DFT results

PET-OMAD-S (machine-learned potential) predicts that Nb$_2$Mo$_3$ in P4/mmm, no. 123 has a frequency of the lowest Γ-point optical mode (negative values denote imaginary frequencies) of 50.14 cm-1.
PBEsol predicts that Y$_3$ScGa$_2$Se$_6$ in Cm, no. 8 has an average volume per atom of 23.1 Å^3/atom.
r²SCAN predicts that CuGa$_2$AsSe$_2$ in Cmc2$_1$, no. 36 has an average electron effective mass of 0.07 m0.
MACE-MPA-0 (machine-learned potential) gives the Ta$_2$RuPt (100) surface in I4/mmm, no. 139 (4.0 Å thick film) a surface energy of 2.42 J m⁻².
PET-OMat-S (machine-learned potential) gives the LaIr$_2$Al$_2$ (100) surface in P4/nmm, no. 129 (6.4 Å thick film) a surface energy of 1.40 J m⁻².
MS0 predicts that In$_6$AsSb$_5$ in Amm2, no. 38 has a DOS within ~0.4 eV of E$_F$ of 0.337 states/eV per atom.
MS0 gives a neutral Ba interstitial in Ba2Au4AlGe3 in P-4m2 (30-atom cell, from the pure elements) (remark: doubtful: it includes the strain energy of another functional's geometry) a formation enthalpy of 2.53 eV.
r²SCAN predicts that a neutral Ca self-interstitial (Ca$_{i}$) in CaPdRhGe$_2$ in I-4m2, no. 119 (supercell of 25 atoms) has a maximum change in position of a host atom of 1.732 Å.
HISS gives a neutral vacancy on the O sublattice (V$_{O}$) (3-fold site) in BaNiSe$_2$O$_8$ in R-3, no. 148 (supercell of 36 atoms) a theoretical maximum gap around the Fermi energy of 5.451 eV, a theoretical energy gap between occupied and unoccupied states of 5.451 eV, a total spin magnetic moment of the cell of 6 μ_B and a max. atomic spin moment m$_s$ of 1.795 μ_B.
r²SCAN predicts that a Zn-on-Ga substitution (Zn$_{Ga}$) (next to 6 Ga, 1 Pd and 7 Ru) in Ru$_5$PdGa$_6$ in C2/m, no. 12 (site fraction 1/12) has a substitution energy of 0.73 eV.
mBEEF predicts that a W-on-Ta substitution (W$_{Ta}$) (8-fold site) in Ta$_4$Al$_3$ in P6/mmm, no. 191 (site fraction 1/16) (remark: doubtful: it includes the strain energy of another functional's geometry) has a substitution energy of 0.42 eV.
PBEsol gives a neutral vacancy on the F sublattice (v$_{F}$) in SrVZnF$_6$ in P312, no. 149 (supercell of 27 atoms) a total spin magnetic moment of the cell of 8 μ_B and a max. atomic spin moment m$_s$ of 2.072 μ_B.
r²SCAN predicts that a Ga-on-Zn substitution (Ga$_{Zn}$) (site 2 of 2) in PtCu$_3$Zn$_4$ in Pmma, no. 51 (site fraction 1/16) has a lattice constant a of 8.580 Å, a unit-cell edge length b of 5.460 Å, a lattice constant c of 4.446 Å, a mean distance between the dopant and its 12 nearest neighbours of 2.653 Å and a ΔV$_{atom}$/V$_{atom}$ of 0.255 %.
r²SCAN predicts that FrSrF$_3$ in Pm-3m, no. 221 has a lattice constant a of 4.788 Å.
r²SCAN gives Ba$_2$SrCaBi$_2$ in P-4m2, no. 115 an average volume per atom of 41.3 Å^3/atom.
rev-vdW-DF2 predicts that Sc$_4$AsPSb$_2$ in P4/mmm, no. 123 has a DOS within ~0.4 eV of E$_F$ of 0.169 states/eV per atom.
LDA gives Zn$_3$Cd$_5$SeTe$_7$ in Pmm2, no. 25 a directional harmonic mean hole mass ⟨1/m$_h$*⟩⁻¹ of 0.132 m0.
vdW-DF2 predicts that an Ag-on-Hg substitution (Ag$_{Hg}$) (site 2 of 2) in MgHgZnS$_3$ in P3m1, no. 156 (site fraction 1/6) (remark: doubtful) has a total spin magnetic moment of the cell of 0.456 μ_B and a max. atomic spin moment m$_s$ of 0.075 μ_B.
r²SCAN+D3(BJ) gives the neutral Cu interstitial (Cu$_{i}$) in Hf$_4$TaSe$_{10}$ in C2/m, no. 12 (supercell of 30 atoms) (remark: doubtful: the cells may differ in a second way, such as a distortion that only some of them made, so their differences needn't come from the stated change) a DOS within ~0.4 eV of E$_F$ of 0.209 states/eV per atom.
HSE06 gives CaYO$_2$Cl in C2/m, no. 12 a theoretical energy band gap of 5.55 eV.
r²SCAN+D3(BJ) gives an Au-on-W substitution (Au$_{W}$) in tungstenite (WS$_2$) in P6$_3$/mmc, no. 194 (site fraction 1/8) a max. atomic spin moment m$_s$ of 0.434 μ_B.
AM05 gives a (100) film of Mn$_2$ZrGe$_2$ (approximately 8 Å thick, indexed in the unit cell of the ordered structure) a DOS within ~0.2 eV of E$_F$ of 0.855 states/eV per atom, a spin polarization near the Fermi level of -0.95 % and a max. atomic spin moment m$_s$ of 2.848 μ_B.
LDA predicts that HfGeO4 in P4/nbm has an average volume per atom of 9.9 Å^3/atom. When HfGeO4 (I41/a) is measured, the volume is 10.34 Å³/atom (diffraction).
OFR2 predicts that Zr$_5$CoPb$_3$ in P6$_3$/mcm, no. 193 has a DOS within ~0.4 eV of E$_F$ of 0.885 states/eV per atom.
r²SCAN gives Hg substituting for Ag in NaAg3TiTe4 in P-43m (1 in 12) a substitution energy of 0.72 eV.
r²SCAN+D3(BJ)-ATM gives TiNb2Mo3 in Cmm2 a DOS within ~0.2 eV of E$_F$ of 0.954 states/eV per atom.
PBEsol gives CoPd2Se4 in C2/m a bulk modulus of 114 GPa.
MACE-MPA-0 (machine-learned potential) predicts that a Pb-on-In substitution (Pb$_{In}$) (site 2 of 2) in IrIn$_8$O$_8$ in I4/mmm, no. 139 (site fraction 1/16) has a substitution energy of 1.17 eV.
r²SCAN+rVV10+SOC predicts that a S-on-Se substitution (S$_{Se}$) (site 2 of 3) in a sheet of Hf$_2$PtSe$_3$Te$_3$ (site fraction 1/9) (remark: doubtful: it includes the strain energy of another functional's geometry) has a substitution energy of -0.41 eV.
HSE06+D3(BJ) gives Bi substituting for Sn in NbV2Sn2S10 in P-3m1 (1 in 6) (remark: doubtful) a total spin magnetic moment of the cell of 6.119 μ_B.
r²SCAN+SOC gives the SrRhSn (100) surface in P4/nmm, no. 129 (11.2 Å thick film) (remark: doubtful: it includes the strain energy of another functional's geometry) a surface energy of 0.71 J m⁻².
BEEF-vdW gives Li$_2$NbO$_3$ in C2/m, no. 12 a directional harmonic mean hole mass ⟨1/m$_h$*⟩⁻¹ of 1.918 m0.